Simulation summary

We ran GGA-PBE on triclinic NbBr<sub>5</sub> [P-1, no. 2] and found that its volume is 40.9 Å3/atom. Measurements on NbBr5 (P-1) find a volume of 30.28 Å³/atom (215 K, diffraction).
We ran r²SCAN0 on epsilon-CoSi and found that its modulus of elasticity in shear (isotropic) is 116 GPa, its E (polycrystalline average) is 296 GPa, its polycrystalline Poisson's ratio ν is 0.271, its elastic stiffness constant C<sub>11</sub> is 348 GPa, its elastic stiffness constant C<sub>12</sub> is 149 GPa and its elastic stiffness constant C<sub>13</sub> is 149 GPa. As measured, it has a C11 of 345.3 GPa (single crystal, 300 K) and a C12 of 131.3 GPa (single crystal, 300 K).
We ran HSEsol on BeAl2O4 [Pnma] and found that its elastic stiffness constant C<sub>33</sub> is 545 GPa, its elastic stiffness constant C<sub>44</sub> is 152 GPa and its elastic stiffness constant C<sub>66</sub> is 154 GPa.
When NaYTe4O10 [P42/nbc] is calculated with RPBE, the volume is 18.7 Å3/atom. When it is measured, the volume is 16.82 Å³/atom (298 K, diffraction).